barium zinc fluoride BaZnF₄ [Cmc2₁, orthorhombic] / GGA-PBEsol / cell length a 4.171 Å / lattice parameter b 14.568 Å / c 5.824 Å; vs measured: a = 4.191, b = 14.513, c = 5.836 Å (10 K, diffraction, on the paper's own axes)
B2 PdAl [Pm-3m, cubic] / revTPSS / cell length a 3.045 Å; vs measured: a = 3.036 Å (β)
KBaB₅O₉ [P2₁/c, monoclinic] / B3LYP / cell length a 6.741 Å / lattice parameter b 14.709 Å / c 8.678 Å / lattice angle β 104.52 degrees
C15 CePt₂ / HSE / cell length a 7.761 Å; vs measured: a = 7.73 Å (MgCu2 type (C15), X-ray diffraction)
β-brass (CuZn) [Pm-3m] / vdW-DF3-opt2 / cell length a 2.939 Å; vs measured: a = 2.95 Å (β' (β-brass), CsCl type, 298 K)
copper oxide Cu₄O₃ [I4₁/amd, tetragonal] / r²SCAN / cell length a 5.797 Å / c 9.851 Å; vs measured: a = 5.84, c = 9.93 Å (paramelaconite, tetragonal)
barium vanadium oxide BaV₆O₁₁ [P6₃/mmc, hexagonal] / BLYP / cell length a 5.892 Å / c 13.490 Å
intermetallic VCo₃ [P6₃/mmc, hexagonal] / r²SCAN / cell length a 4.974 Å / c 12.129 Å; vs measured: a = 5.032, c = 12.27 Å (diffraction)
C15 GdFe₂ / optB86b-vdW / cell length a 7.212 Å; vs measured: a = 7.43 Å (MgCu2 type, powder, X-ray diffraction)
B2 ScAl [Pm-3m, cubic] / PBE+D3 / cell length a 3.331 Å; vs measured: a = 3.45 Å (CsCl type, 298 K)
face-centered cubic Ir / rVV10 / cell length a 3.914 Å; vs measured: a = 3.831 Å (fcc)
hexagonal TbInO₃ [P6₃cm, hexagonal] / rVV10 / cell length a 6.394 Å / c 12.444 Å; vs measured: a = 6.309, c = 12.307 Å (273 K, diffraction)
3C-SiC [F-43m, cubic] / optB88-vdW / cell length a 4.381 Å; vs measured: a = 4.358 Å (β)
Na2Zn3(SeO3)4 [C2/c] / HSE06+D3 / cell length a 11.950 Å / lattice parameter b 6.667 Å / c 14.496 Å / lattice angle β 90.51 degrees
Cs2PdSe8 [I41/acd] / rev-vdW-DF2 / cell length a 15.003 Å / c 12.847 Å
calcium iridium oxide CaIrO₃ [Cmcm, orthorhombic] / PBE+D3 / cell length a 3.185 Å / lattice parameter b 9.753 Å / c 7.295 Å; vs measured: a = 3.147, b = 9.869, c = 7.302 Å (298 K, diffraction, on the paper's own axes)
lithium nitride LiN₃ [C2/m, monoclinic] / r2SCAN+rVV10 / cell length a 5.484 Å / lattice parameter b 3.262 Å / c 4.802 Å / lattice angle β 104.15 degrees; vs measured: a = 5.627, b = 3.319, c = 4.979 Å (on the paper's own axes)
orthorhombic bixbyite Mn₂O₃ / LAK / cell length a 9.515 Å / lattice parameter b 9.521 Å / c 9.484 Å; vs measured: a = 9.408, b = 9.449, c = 9.374 Å (2 K, neutron powder diffraction, on the paper's own axes)
xenotime YPO4 [I41/amd] / PBE0 / cell length a 6.910 Å / c 6.008 Å; vs measured: a = 6.885, c = 5.982 Å
ThCr2Si2-type BaPd₂As₂ / RPBE / cell length a 4.576 Å / c 10.712 Å; vs measured: a = 4.489, c = 10.322 Å (ThCr2Si2-type tetragonal, single crystal, 300 K, powder X-ray diffraction)
double perovskite Sr₂AlNbO₆ / PBE+D3 / cell length a 7.796 Å; vs measured: a = 7.779 Å (295 K, X-ray powder diffraction)
tetragonal scheelite BiVO₄ / revTPSS / cell length a 5.132 Å / c 11.625 Å; vs measured: a = 5.147, c = 11.722 Å (tetragonal scheelite type)
cerussite (PbCO3) [Pnma] / HSE / cell length a 6.235 Å / lattice parameter b 5.189 Å / c 8.502 Å; vs measured: a = 5.182, b = 8.495, c = 6.144 Å (aragonite type, single crystal, 300 K, Pmcn setting, single-crystal XRD, on the paper's own axes)
perovskite KZnF₃ [Pm-3m, cubic] / SCAN / cell length a 4.030 Å; vs measured: a = 4.055 Å (cubic perovskite, X-ray diffraction)
K₂Mg(CO₃)₂ [R-3m, rhombohedral] / HSEsol / cell length a 5.112 Å / c 17.180 Å; vs measured: a = 5.154, c = 17.288 Å (single crystal, synchrotron single-crystal XRD)
wurtzite AlN / AM05 / cell length a 3.114 Å / c 4.983 Å; vs measured: a = 3.11, c = 4.98 Å (wurtzite, 298 K, ultrafine powder, X-ray diffraction)
Ca₅(BO₃)₃F [Cm, monoclinic] / revPBE / cell length a 8.258 Å / lattice parameter b 16.384 Å / c 3.612 Å / lattice angle β 100.88 degrees; vs measured: a = 8.129, b = 16.051, c = 3.539 Å (diffraction structure determination, on the paper's own axes)
stannite Cu2ZnGeSe4 [I-42m] / AM05 / cell length a 5.569 Å / c 11.125 Å; vs measured: a = 5.622, c = 11.06 Å (stannite, 300 K)
TiOCl [Pmmn, orthorhombic] / HSEsol / cell length a 3.355 Å / lattice parameter b 3.751 Å / c 8.500 Å; vs measured: a = 3.786, c = 8.045 Å (orthorhombic undistorted, diffraction, on the paper's own axes)
NaCl-type CeS / revPBE+D3 / cell length a 5.589 Å; vs measured: a = 5.78 Å (NaCl type)
Cr3B4 [Immm] / revPBE+D3 / cell length a 2.905 Å / lattice parameter b 2.872 Å / c 12.869 Å; vs measured: a = 2.952, b = 2.986, c = 13.02 Å (diffraction, on the paper's own axes)
thortveitite-type Mn₂P₂O₇ [C2/m, monoclinic] / HSE / cell length a 6.644 Å / lattice parameter b 8.598 Å / c 4.566 Å / lattice angle β 102.87 degrees; vs measured: a = 6.62, b = 8.578, c = 4.538 Å (powder, 296 K, X-ray diffraction, on the paper's own axes)